DFT results

crystal; symmetry; case; theory; remark; result; experimental value
SrSc2NbO6; R32; -; DFT-r2SCAN; doubtful: it includes the strain energy of another functional's geometry; energy of formation -3.14 eV per atom; -
rhombohedral SnSiCrO₆; R3; -; rev-vdW-DF2; -; "density of states within about 0.2 eV of the Fermi level 0.448 states/eV per atom; spin polarisation near the Fermi level 100 %; largest spin moment on one atom 2.036 μB"; -
monoclinic Si₂GeN₄; P2₁/m; under biaxial strain of +2.4% in the (100) plane, other dimensions fixed; PET-OMat-S (machine-learned potential); -; "energy relative to the unstrained cell 19.97 meV/atom; mean in-plane stress, positive in tension 11.22 GPa"; -
hexagonal CuS; P6₃mc; -; DFT-PBE; -; volume 17.8 Å³ per atom; CuS (P63/mmc): volume = 17.04 Å³/atom (diffraction)
cubic TiOsTe; F4̄3m; -; DFT-PBEsol; -; volume 18.9 Å³ per atom; -
orthorhombic Pt₅CoSi₂Ge; Amm2; -; PET-OMat-S (machine-learned potential); without LO-TO splitting; top optical phonon 409 cm⁻¹; -
MnMoGa2; P21/m; -; MACE-MPA-0 (machine-learned potential); -; energy of formation -0.08 eV per atom; -
KMgSb; P4/nmm; -4.5% biaxial strain in the (110) plane; r²SCAN+D4; -; "energy relative to the unstrained cell 35.57 meV/atom; mean in-plane stress, positive in tension -3.306 GPa"; -
trigonal Cd₈S₇Se; P3m1; +1.5% [11̄00] uniaxial strain; DFT (LDA); -; mean transverse strain -0.552 %; -
rhombohedral CsKPtCl₃Br₃; R3m; lattice fixed to that of CsRbPtCl₃Br₃; DFT-r2SCAN; -; "shear modulus (Hill average) 6.55 GPa; Young's modulus (Hill average) 16.27 GPa; elastic constant C11 19.51 GPa; elastic constant C12 6.30 GPa; elastic constant C13 5.10 GPa"; -
monoclinic Hf₂ZrTiSi₄; Pm; under biaxial strain of +1.5% in the (100) plane; DFT-PBEsol; -; "density of states within about 0.2 eV of the Fermi level 0.258 states/eV per atom; energy relative to the unstrained cell 7.065 meV/atom; mean in-plane stress, positive in tension 4.591 GPa"; -
orthorhombic CoAg₂Cu; Pmm2; at a pressure of 12 GPa; DFT-PBEsol; -; "lattice constant a 2.606 Å; lattice constant b 4.338 Å; lattice constant c 4.605 Å; density 10.79 g/cm³; mean distance to the nearest neighbour 2.571 Å; shortest distance from Co to its first shell of neighbours 2.576 Å"; -
monoclinic Ge₂BiSb₃Te₈; Pm; under biaxial strain of -1% in the (001) plane; PBE0@PBE; doubtful: the step to a band edge, which was taken from another method's bands, may not hold here; calculated smallest direct gap 1.031 eV; -
cubic double perovskite Ba₂FeMoO₆; -; -; MS2; -; largest spin moment on one atom 0.053 μB; ordered moment = 4.1 μB (for Fe, 10 K, neutron powder diffraction)
orthorhombic tridymite (SiO₂); C222₁; under biaxial strain of -2% in the (001) plane; non-SCC DFTB (tight binding); -; volume 13.4 Å³ per atom; unstrained SiO2 (C2221): volume = 15.08 Å³/atom (diffraction)
NaLaTa2O6; P4/mmm; -2% biaxial strain in the (110) plane; PET-OMAD-S (machine-learned potential); -; volume 12.5 Å³ per atom; -
monoclinic NiCoB₂; P2₁/m; -; DFT-PBEsol; -; density of states within about 0.2 eV of the Fermi level 0.462 states/eV per atom; -
tetragonal SrTiO3; I4/mcm; +3% shear strain between [110] and [001]; DFT-PBEsol; doubtful; hole mass (harmonic mean over directions) 1.449 m_e; -
trigonal K₂As₂SnS₆; P3̄; lattice fixed to that of Tl₂As₂SnS₆; DFT-PBEsol; -; "mean distance to the nearest neighbour 2.460 Å; mean distance from the K site to its 7 nearest neighbours 3.231 Å"; -
trigonal Zn₂SSe; P3m1; under biaxial strain of +1% in the (112̄0) plane; AM05; -; calculated band gap 1.26 eV; -
rhombohedral BiFeO₃; R3m; -; DFT-PBEsol; -; net moment 0.61 μB per atom; BiFeO3 (perovskite): saturation moment per atom = 0.01 μB (in a saturating field, 5 K, weak ferromagnetism of canted antiferromagnet, epitaxial film, SQUID magnetometry)
rhombohedral Sn₃Si₇; R3m; under biaxial strain of -2.4% in the (0001) plane, other dimensions fixed; DFT-r2SCAN; -; lowest optical phonon at the zone centre (negative if imaginary) 46.29 cm⁻¹; -
MgZnGa4O8; F-43m; -; DFT-PBEsol; -; hole mass (harmonic mean over directions) 2.391 m_e; -
Y2Sc2InN5; R3m; -; SevenNet-l3i5 (machine-learned potential); -; "shear modulus (Hill average) 98.49 GPa; Young's modulus (Hill average) 250.1 GPa; elastic constant C11 324.3 GPa; elastic constant C12 119.3 GPa; elastic constant C13 104.5 GPa; elastic constant C33 322.4 GPa"; -